DFT results

hybrid DFT (HSE06) predicts that a substitutional mercury impurity at the gallium site in Sr-Au-Ga compound Sr5Au2Ga [Fmmm] (site fraction 1/4) has a substitution energy E_sub of -0.5 eV. GW (G0W0@r2SCAN) gives Ga8TeSe3S4 [Pm] a calculated widest gap in the density of states around EF of 2.083 eV and a calculated energy gap between occupied and unoccupied states of 2.083 eV. hybrid DFT (HSE06) predicts that a substitutional lanthanum impurity at the lutetium site in β-Lu2Si2O7 (site fraction 1/6) has a unit cell dimension a of 6.846 angstrom, a lattice parameter b of 8.932 angstrom, a lattice constant c of 4.724 angstrom, a mean distance between the dopant and its 6 nearest neighbours of 2.444 angstrom and a volumetric strain based on volume per atom of 1.906 %. hybrid DFT (HSE06) predicts that the zirconium cobalt germanide Zr2CoGe [Pmc21] has a calculated energy band gap of 0.0 eV. DFT (r2SCAN) predicts that the (100) surface of Mn2Pt5Zn [Pbam] (5.4 Å film) has a mean NN distance of 2.565 angstrom, a film thickness t from the outermost nuclear positions of 4.631 angstrom and a minimum interatomic distance of 2.504 angstrom. DFT (r2SCAN) predicts that Si substituting for Al (next to 3 Al, 12 Fe and 1 Nb) in NbFe8Al3 [P3m1] (1 in 9) has a D(E) averaged from about 0.4 eV below to about 0.4 eV above EF of 0.632 states/eV per atom, a spin polarization near the Fermi level of -11.83 %, a net μ_spin per cell of 50.56 μB and a largest atomic spin magnetic moment of 2.494 μB. PET-MAD-S 1.6 (machine-learned potential) gives the barium strontium copper arsenide Ba2SrCu3As3 [R32] an enthalpy of formation of -0.9 eV atom⁻¹. hybrid DFT (HSE06) predicts that a (100)-oriented surface of SrBe2PAs [I4mm] (3.7 Å thick film) (remark: doubtful: the cells may differ in a second way, such as a distortion that only some of them made, so their differences needn't come from the stated change) has a CBM depth below vacuum of 2.8 eV. DFT (PBEsol) gives ZrF4 [I41/amd] a calculated widest gap in the density of states around EF of 5.889 eV and a calculated energy gap between occupied and unoccupied states of 5.889 eV. DFT (PBEsol) gives Hf5Pt3 [P63/mcm] a D(E) averaged from about 0.4 eV below to about 0.4 eV above EF of 0.888 states/eV per atom. r2SCAN+SOC predicts that a substitutional cadmium impurity at the aluminum site (6-fold site) in Y-Ag-Al compound Y3Ag2Al7 [C2/m] (site fraction 1/21) has a D(E) averaged from about 0.4 eV below to about 0.4 eV above EF of 0.365 states/eV per atom. hybrid DFT (HSE06) predicts that a substitutional antimony impurity at the silver site in silver aluminum sulfide AgAlS2 [P3m1] (site fraction 1/9) has a calculated widest gap in the density of states around EF of 0.834 eV, a calculated energy gap between occupied and unoccupied states of 0.665 eV, a net μ_spin per cell of 2 μB and a largest atomic spin magnetic moment of 0.753 μB. In experiments on undoped AgAlS2 (I-42d), the band gap is 3.19 eV (single crystal, 300 K, thermoreflectance). DFT (r2SCAN) gives the (11-20) surface of AgTlO2 [R-3m] (8.6 Å film) a mean NN distance of 2.093 angstrom, a film thickness t from the outermost nuclear positions of 6.836 angstrom and a minimum interatomic distance of 2.051 angstrom. DFT (LDA) gives Mo2RhNi [I4/mmm] (remark: doubtful: it includes the strain energy of another functional's geometry) an enthalpy of formation of -0.1 eV atom⁻¹. r2SCAN+rVV10 predicts that a neutral missing iodine atom (site 1 of 2) in sodium indium bismuth iodide NaIn2BiI6 [R3] (supercell size: 30 atoms, reference: pure elements) (remark: doubtful: it includes the strain energy of another functional's geometry) has an E_form of 2.3 eV. r2SCAN+D4+SOC gives a (010)-oriented surface of GaAlAsSb [Pmm2] (6.3 Å thick film) (remark: doubtful: it includes the strain energy of another functional's geometry) a surface energy per unit area of 0.8 J m-2. PBEsol+DMFT predicts that delta-Al3Ni2 [P-3m1] has a largest persistent d-electron local moment in the paramagnet of 0.022 μB and a maximum instantaneous local moment of a d shell of 0.938 μB. hybrid DFT (HSE06) gives VMo4GeSi2 [C2/c] a D(E) averaged from about 0.4 eV below to about 0.4 eV above EF of 0.401 states/eV per atom. HISS gives a (100)-oriented surface of Ru-In compound RuIn3 [Pnma] (10.9 Å thick film) a D(E) averaged from about 0.2 eV below to about 0.2 eV above EF of 0.370 states/eV per atom. DFT (LDA) gives a (100)-oriented surface of orthorhombic perovskite CaVO3 (10.6 Å thick film) a calculated energy band gap of 0.0 eV. DFT (r2SCAN) predicts that a neutral Cd vacancy in Cd3Zn4Se7 [R3] (42-atom cell, from the pure elements) (remark: doubtful) has an E_form of 3.6 eV. DFT (r2SCAN) gives a substitutional silicon impurity at the phosphorus site (next to 2 Al and 2 B) in Al3BP3As [Pmm2] (site fraction 1/12) a net μ_spin per cell of 1 μB and a largest atomic spin magnetic moment of 0.189 μB. hybrid DFT (HSE06) gives a neutral missing aluminum atom (9-fold site) in Rh-Al compound RhAl5 [I4/mcm] (48 atoms per supercell) a D(E) averaged from about 0.4 eV below to about 0.4 eV above EF of 0.262 states/eV per atom. DD-PBE0 predicts that a substitutional lutetium impurity at the scandium site in hexagonal delafossite ScCuO2 (25% Lu doping) has a calculated widest gap in the density of states around EF of 3.949 eV and a calculated energy gap between occupied and unoccupied states of 3.949 eV. Experiment gives undoped ScCuO2 (phase not stated) an optical gap of 3.3 eV. mTASK gives a substitutional hafnium impurity at the lead site in rock-salt PbTe [Fm-3m] (site fraction 1/16) (remark: doubtful) a net μ_spin per cell of 2 μB. DFT (r2SCAN) gives As substituting for S in Ga2S2Te [I41md] (1 in 12) a unit cell dimension a of 7.138 angstrom, a lattice constant c of 10.36 angstrom, a mean distance between the dopant and its 3 nearest neighbours of 2.431 angstrom and a volumetric strain based on volume per atom of 1.168 %. HSE12s+SOC gives the Ti-Zn-Ga compound Ti3Zn2Ga [Cmmm] a calculated energy band gap of 0.0 eV. hybrid DFT (HSE06) predicts that the scandium niobium germanide Sc19NbGe12 [P312] (remark: doubtful: the average over energy may be far from the value at the Fermi level itself, and can even change the other way) has a D(E) averaged from about 0.4 eV below to about 0.4 eV above EF of 0.448 states/eV per atom. hybrid DFT (HSE06) gives a substitutional niobium impurity at the tantalum site in lutetium tantalum oxide LuTaO4 [P21/c] (site fraction 1/8) (remark: doubtful: the cell isn't fully relaxed) a calculated widest gap in the density of states around EF of 5.212 eV and a calculated energy gap between occupied and unoccupied states of 5.212 eV. DFT (r2SCAN) predicts that a (100)-oriented surface of MgCu2SiS4 [I-42m] (8.1 Å thick film) has a mean NN distance of 2.175 angstrom, a film thickness t from the outermost nuclear positions of 8.128 angstrom and a minimum interatomic distance of 2.084 angstrom. HISS+SOC predicts that a (11-20)-oriented surface of SrSnTeO6 [P312] (8.0 Å thick film) (remark: doubtful: it includes the strain energy of another functional's geometry) has a surface energy per unit area of 1.4 J m-2. HSE06+BSE gives a sheet of Ge2SnF8 [C2/m] (1 layer) an electron–hole binding energy of the lowest direct excitonic state of 2.180 eV and a lowest bright exciton energy of 3.271 eV.